Compound  Space group  Case  Theory  Remark  Result  experimental value
sodium tetraiodoaluminate  #82  -  DFT-r2SCAN  -  volume 47.4 Å³ per atom  NaAlI4 (Pnma): volume 41.29 Å³/atom (diffraction)
TiSnPtS6  R3  sheet, 2 layers  HSE06+D3  doubtful: the cells may differ in a second way, such as a distortion that only some of them made, so their differences needn't come from the stated change  computed smallest direct gap 1.988 eV  -
Zr4Co7Ge6  #229  Ca_Zr center, 1 in 8  DFT-PBEsol  doubtful: the average over energy may be far from the value at the Fermi level itself, and can even change the other way  density of states within about 0.4 eV of the Fermi level 0.488 states/eV per atom  -
Pb4CdS5  I4/m  (001) surface, 8.8 Å film  HISS  -  computed smallest direct gap 2.112 eV  -
Hg2GeTe4  #82  -  AK13  -  computed widest gap near the Fermi level 0.848 eV; computed gap between filled and empty levels 0.848 eV  band gap 0.4 eV (polycrystal, Goldsmid-Sharp estimate from the measured Seebeck maximum)
ThSi2-type uranium disilicide (100) surface  -  7.7 Å film  DFT-r2SCAN  -  work function 3.77 eV  USi2 (phase not stated): work function 3 eV (thermionic emission)
V3Fe2 (110) surface  #123  6.1 Å film  DFT-r2SCAN  doubtful: it includes the strain energy of another functional's geometry  surface energy 2.61 J/m²  -
MgCdHg2Se4  #2  -  DFT-PBEsol  -  mean distance from Cd to its 4 nearest neighbours 2.666 Å  -